| Crystal | Space group | Case | Method | Remark | Result | measured |
|---|---|---|---|---|---|---|
| ZnSiN2 | R-3m, rhombohedral | +0.8% biaxial strain parallel to (0001) | PET-OMAD-S (machine-learned potential) | - | mean atomic volume 9 Å3/atom | - |
| CaZn2P2 | P-3m1, trigonal | - | PBEsol | - | wavenumber of the lowest-lying optical phonon at the Brillouin zone centre (negative if imaginary) 89.32 cm⁻¹; lattice thermal conductivity at 300 K, averaged over x, y and z 6.787 W m-1 K-1; κ_L (⊥ c, 300 K) 7.709 W m-1 K-1; c-axis lattice thermal conductivity at 300 K 4.941 W m-1 K-1; orientation-averaged phonon thermal conductivity at 300 K for isotopically pure material 7.008 W m-1 K-1 | thermal conductivity 3.3 W/(m K) (295 K, experimental lattice thermal conductivity) |
| ZnGeN2 | R-3m, rhombohedral | +1.2% biaxial strain parallel to (0001) | mBJ | - | m_e* 0.37 m0 | - |
| InBN2 | P-4m2, tetragonal | -2% biaxial strain parallel to (001) | PET-OMat-S (machine-learned potential) | doubtful | lattice thermal conductivity at 300 K, averaged over x, y and z 38.31 W m-1 K-1; κ_L (⊥ c, 300 K) 42.15 W m-1 K-1; c-axis lattice thermal conductivity at 300 K 30.62 W m-1 K-1; orientation-averaged phonon thermal conductivity at 300 K for isotopically pure material 38.65 W m-1 K-1 | - |
| MgCdS2 | P3m1, trigonal | under uniaxial strain of -1.5% in the [0001] direction | PBEsol | without LO-TO splitting | highest-frequency Γ mode without LO–TO splitting 331 cm⁻¹ | - |
| WMoN2 | P3m1, trigonal | - | r²SCAN | - | ab-plane ρ × λ 10.72 10⁻¹⁶ Ω m²; ρλ figure of merit for c-axis transport 6.944 10⁻¹⁶ Ω m² | - |
| MoW2 | P-3m1 | on the lattice of TiW2 | PBE | - | calculated band gap 0.0 eV | - |
| Hf2ZrC3 | P-3m1, trigonal | - | PBEsol | - | room-temperature resistivity 15 micro-ohm cm | - |